Calculated properties

MACE-MPA-0 (machine-learned potential) run on tetragonal ZrOS, -3.6% equibiaxial strain in (110) finished: strain energy = 39.59 meV/atom, average in-plane normal stress (+ tensile, − compressive) = -13.34 GPa
rSCAN run on CuGaO2 [P3m1, No. 156] finished: DOS within ~0.2 eV of EF = 0.334 states/eV per atom, ⟨vF⟩ = 1.713 10⁵ m/s, spin polarization near EF = -57.08 %, largest local magnetic moment (spin contribution) = 0.180 μ_B
HSEsol run on ZrSn3O8 [P2, No. 3] finished: calculated E_gap = 3.69 eV
DFT (PBEsol) run on Mn2PtNi [Pmmm, No. 47] (remark: doubtful) finished: DOS within ~0.2 eV of EF = 1.317 states/eV per atom, ⟨vF⟩ = 2.170 10⁵ m/s
hybrid DFT (HSE06) run on YSc2In3N6 [P3m1, No. 156] finished: calculated E_gap = 2.42 eV
AM05 run on Nb4N [Pm-3m, No. 221] finished: average volume per atom = 15.4 Å^3/atom
DFT (PBE) run on Mg2SSe [P3m1, No. 156] finished: average volume per atom = 24.9 Å^3/atom
DFT (PBE) run on Li2BaSrH6 [P4/mmm, No. 123] finished: average volume per atom = 12.0 Å^3/atom
DFT (r2SCAN) run on NaBiPb2O6 [P4mm, No. 99] (remark: doubtful) finished: mh* (harmonic average over directions) = 1.652 m0
DFT (PBE) run on defect chalcopyrite CdGa2Se4 finished: electron effective mass = 0.14 m0 [measured: electron mass = 0.14 m_e (single crystal, 13 K, analysis of measured exciton spectra)]
MACE-MPA-0 (machine-learned potential) run on cubic perovskite KSnI3 finished: average volume per atom = 48.8 Å^3/atom
DFT (PBE) run on LaH3 [Fm-3m, No. 225], ε_[110] = -1%, uniaxial (remark: doubtful) finished: frequency of the lowest Γ-point optical mode (negative values denote imaginary frequencies) = 239.2 1/cm
DFT (PBE) run on Sr3MgSi8 [R32] finished: density = 3.138 g/cm3, avg. NN distance rNN = 2.626 Å, unit cell dimension a = 9.162 Å, cell parameter along the c axis = 11.18 Å, mean bond length between the Mg site and its 8 nearest neighbours = 3.144 Å
DFT (PBEsol) run on CoCuSi4 [R-3m, No. 166], +1.5% equibiaxial strain in (0001) finished: εzz (z normal to the (0001) plane) = -1.187 %
DFT (PBE) run on Mg3Y2As4 [P-43m, No. 215], -0.75% equibiaxial strain in (001) finished: average volume per atom = 29.1 Å^3/atom
hybrid DFT (HSE06) run on Sb4S3Se3 [P21/m], -1% biaxial strain in the (001) plane finished: calculated E_gap = 1.37 eV [measured: Sb4S3Se3 (alloy, Pnma): band gap = 1.33 eV (nanostructure, optical absorption)]